Calculated properties

Task: estimate the r²SCAN result for rhombohedral ordered Sc0.4In0.2Al0.4N (R3m).
Answer: mean electron effective mass 0.52 electron masses

Q: What does GGA-PBEsol give for LaCuSTe (P21/c) (-0.75% biaxial strain in the (010) plane)?
A: The mean electron effective mass is 0.25 electron masses.

Task: estimate the GLLB-SC result for rhombohedral Mg6S4TeSe (R3).
Answer: hole mass (harmonic mean over directions) 0.899 m_e

Task: estimate the GFN1-xTB (tight binding) result for rhombohedral ordered Ga0.2Al0.8P (R3m).
Answer: bulk modulus 69 GPa

Task: estimate the GGA-PBEsol result for Ti2Zr2MoC5 (R3m) (-1.5% biaxial strain in the (0001) plane).
Answer: strain normal to the (0001) plane 0.953 %

Task: estimate the GGA-PBEsol result for Ge3C5 (P-43m) (remark: without LO-TO splitting).
Answer: highest zone-center phonon frequency 835 cm⁻¹

Q: What does GGA-PBE give for orthorhombic KBiHf2O6 (Amm2) (+4.5% equibiaxial strain in (001))?
A: The volume is 15 Å³ per atom.

Experiment gives Mn (I-43m) a Poisson's ratio of 0.24 (polycrystal, derived from measured elastic moduli). Experiment gives Mn (γ) an ordered moment of 2.4 μB (for Mn, antiferromagnetic).
Q: What does rev-vdW-DF2 give for Mn (Im-3m)?
A: The elastic constant C12 is 233.1 GPa, the elastic constant C44 is 132.3 GPa, the largest spin moment on one atom is 0.717 μB and the Poisson's ratio (Hill average) is 0.405.

Task: estimate the GGA-PBE result for orthorhombic ordered TaW0.5Mo1.5 (Amm2) (+6.75% shear deformation between [001] and [100]).
Answer: density of states within about 0.2 eV of the Fermi level 0.525 states/eV per atom, energy relative to the unstrained cell 26.17 meV/atom and shear stress 7.439 GPa

Q: What does optB86b-vdW give for IrPt3Si4 (Pm)?
A: The volume is 15 Å³ per atom.

Q: What does GGA-PBEsol give for trigonal ordered HgSe0.5Te0.5 (P3m1)?
A: The lattice constant a is 4.477 Å, the lattice constant c is 7.337 Å, the density is 7.923 g/cm³ and the mean distance to the nearest neighbour is 2.701 Å.

Q: What does r²SCAN+D3(BJ) give for rhombohedral Hg2Ge2N3Cl3 (R3) (remark: doubtful: it includes the strain energy of another functional's geometry)?
A: The formation energy is 0.0 eV per atom.

Q: What does GGA-PBEsol give for trigonal TlIn2P3 (P3m1) (remark: doubtful)?
A: The shear modulus (Hill average) is 26.99 GPa, the Young's modulus (Hill average) is 70.78 GPa, the elastic constant C11 is 103.9 GPa, the elastic constant C12 is 48.24 GPa, the elastic constant C13 is 35.45 GPa and the elastic constant C33 is 115.9 GPa.

Task: estimate the GFN1-xTB (tight binding) result for trigonal ordered W0.5Mo0.5S0.25Se1.75 (P3m1) (-1.5% biaxial strain in (0001), no Poisson relaxation).
Answer: hole mass (harmonic mean over directions) 1.307 m_e, energy relative to the unstrained cell 5.022 meV/atom and mean in-plane stress, positive in tension -2.899 GPa

Task: estimate the vdW-DF result for rhombohedral MgBi2TiO6 (R-3) (-1.5% equibiaxial strain in (0001)).
Answer: volume 13 Å³ per atom

Task: estimate the PBE+U result for monoclinic RbNiSn3O8 (Cm).
Answer: lattice constant a 14.95 Å, lattice constant b 3.187 Å, lattice constant c 10.40 Å and β of the conventional cell 133.9 °

Q: What does GGA-PBE give for rhombohedral ordered In0.5Al0.5P0.5Sb0.5 (R3m) (+2% uniaxial strain parallel to [11-20])?
A: The lowest optical phonon at the zone centre (negative if imaginary) is 50.96 cm⁻¹.

Q: What does GGA-PBE give for trigonal Ga3PAs2 (P3m1) (+1.5% shear deformation between [0001] and [1-100])?
A: The mean distance to the nearest neighbour is 2.432 Å, the shortest distance from Ga to its first shell of neighbours is 2.387 Å and the longest distance from Ga to its first shell of neighbours is 2.487 Å.

Task: estimate the r²SCAN result for La2TiFeO6 (Fm-3m).
Answer: density of states within about 0.2 eV of the Fermi level 0.252 states/eV per atom, spin polarisation near the Fermi level -99.79 % and largest spin moment on one atom 3.780 μB

In experiments on unstrained Cu2O (cuprite, Pn-3m), the band gap is 2.17 eV.
Task: estimate the GW (G₀W₀@PBE) result for cuprite cuprous oxide (+3% uniaxial strain parallel to [111]).
Answer: calculated band gap 1.0 eV

Q: What does GGA-PBE give for rhombohedral ordered Mg0.5Cd0.25Zn0.25Te (R3m)?
A: The density is 4.545 g/cm³, the mean distance to the nearest neighbour is 2.773 Å, the lattice constant a is 4.559 Å, the lattice constant c is 44.87 Å and the mean distance from the Cd site to its 4 nearest neighbours is 2.842 Å.

Q: What does PBE+D3(BJ) give for ScB7N8 (Cm) (remark: doubtful)?
A: The mean electron effective mass is 2.97 electron masses.

Q: What does GFN1-xTB (tight binding) give for rhombohedral ordered Ge0.25Si0.75 (R3m) (at 3 GPa)?
A: The lowest optical phonon at the zone centre (negative if imaginary) is 72.81 cm⁻¹.

Task: estimate the r²SCAN result for cubic BaGd (Pm-3m) (remark: doubtful).
Answer: density of states within about 0.2 eV of the Fermi level 1.126 states/eV per atom and spin polarisation near the Fermi level 10.49 %

Experiment gives RhAl (Pm-3m) a formation enthalpy of -212.7 kJ/mol (powder, direct synthesis calorimetry).
Task: estimate the GGA-PBEsol result for trigonal rhodium aluminide (P3m1).
Answer: formation energy -0.4 eV per atom

Q: What does GGA-PBE give for orthorhombic ordered Cd0.5Zn0.5Se0.5S0.5 (Pmm2)?
A: The longest distance from Zn to its first shell of neighbours is 2.487 Å.

In experiments on PtSe2 (P-3m1), the volume is 20.18 Å³/atom (diffraction).
Q: What does r²SCAN+rVV10 give for 1T-platinum diselenide (P-3m1) (remark: doubtful: it relaxed to a cell whose proportions differ from the given one's by over 8%)?
A: The volume is 21 Å³ per atom.

Task: estimate the optB88-vdW result for tetragonal ThOs2Si2 (I4/mmm) (under uniaxial strain of +3% in the [001] direction, other dimensions fixed).
Answer: density of states within about 0.2 eV of the Fermi level 0.554 states/eV per atom

Q: What does Stillinger-Weber (force field) give for Zn2SSe (P3m1) (+1.5% biaxial strain in the (0001) plane)?
A: The volume is 22 Å³ per atom.

Q: What does HSE06@PBE give for a 2D form of ZrSSe (+3% in-plane biaxial strain) (remark: doubtful)?
A: The electron affinity is 4.5 eV.

In the lab, unstrained CuTaS3 (Pnma) shows a band gap of 1.24 eV (photoluminescence).
Task: estimate the GGA-PBEsol result for CuTaS3 (Pnma) (+2% biaxial strain in the (001) plane).
Answer: calculated smallest direct gap 0.503 eV

Q: What does HSE06@PBE give for a 2D form of ordered AlTe0.25Se0.5S0.25 (+3% in-plane biaxial strain)?
A: The calculated smallest direct gap is 2.551 eV.